Within r²SCAN, SrW$_2$O$_6$ (C2/m, No. 12) ((001)-plane biaxial strain: -1.5%) is found to have a volume of 14 Å^3/atom. CsN$_2$ (I4/mmm, No. 139) was studied in MS-PBEl, where its volume equals 28 Å^3/atom. MoAu$_5$ (Cmmm, No. 65) was studied in HSE06 (remark: not the ground state), where its volume equals 18 Å^3/atom. Within SevenNet-0 (machine-learned potential), Lu$_2$AsTe (R3m, No. 160) is found to have a volume of 26 Å^3/atom. Hg2Mg4SeTe5 (P3m1) (+0.8% uniaxial strain along [11-20]) was studied in r²SCAN, where its volume equals 33 Å^3/atom. Sr2CdS3 (Immm) was studied in r2SCAN0, where its volume equals 25 Å^3/atom. K$_2$NaLiTeSe (I2$_1$2$_1$2$_1$, No. 24) was studied in HSE06, where its volume equals 30 Å^3/atom. Within PBEsol, MgZnSi$_2$Sb$_3$P (P1, No. 1) is found to have a volume of 26 Å^3/atom. Within PET-OMat-S (machine-learned potential), VAs$_4$ (C2/c, No. 15) is found to have a volume of 20 Å^3/atom. Within r²SCAN, BaCaBeSb$_2$ (Cmc2$_1$, No. 36) ((100)-plane biaxial strain: -0.8%) is found to have a volume of 30 Å^3/atom. Within HSE06, Cu$_3$Al$_5$ (P$\bar{6}$m2, No. 187) is found to have a volume of 14 Å^3/atom. K$_2$CdSiS$_3$Te (Cm, No. 8) was studied in HSE06, where its volume equals 29 Å^3/atom. ZrTaMo$_3$ (Fmm2, No. 42) was studied in PBEsol, where its volume equals 17 Å^3/atom. K$_3$Ta$_2$BiO$_9$ (P$\bar{3}$m1, No. 164) ((0001)-plane biaxial strain: +2.25%) was studied in HSE06, where its volume equals 13 Å^3/atom. CdHgZn$_6$Te$_8$ (P3m1, No. 156) was studied in PBEsol, where its volume equals 29 Å^3/atom. Within HSE06, SrLa2SnO6 (R3) is found to have a volume of 16 Å^3/atom. Within optPBE-vdW, WAlS4 (Cmmm) is found to have a volume of 19 Å^3/atom. Within r2SCAN+rVV10, 4H-SnS$_2$ (at 3 GPa) is found to have a volume of 21 Å^3/atom. Within MACE-MPA-0 (machine-learned potential), Ge2BiInTe5 (Cm) is found to have a volume of 33 Å^3/atom. Within SOGGA, AgRuGa (Pmmm, No. 47) is found to have a volume of 18 Å^3/atom. Within HSE06, sphene (CaTiSiO$_5$) (C2/c, No. 15) is found to have a volume of 12 Å^3/atom. Experiment gives CaTiSiO5 (C2/c) a volume of 12.44 Å³/atom (diffraction). Within PBEsol, CdGa$_2$ (I4$_1$/amd, No. 141) is found to have a volume of 20 Å^3/atom. Within PBEsol, SrRhO3 (Imma) is found to have a volume of 12 Å^3/atom. Within r2SCAN+D3(BJ)-ATM, MgY$_2$F$_8$ (C2/m, No. 12) (uniaxial strain ε = +3% along [010]) is found to have a volume of 13 Å^3/atom.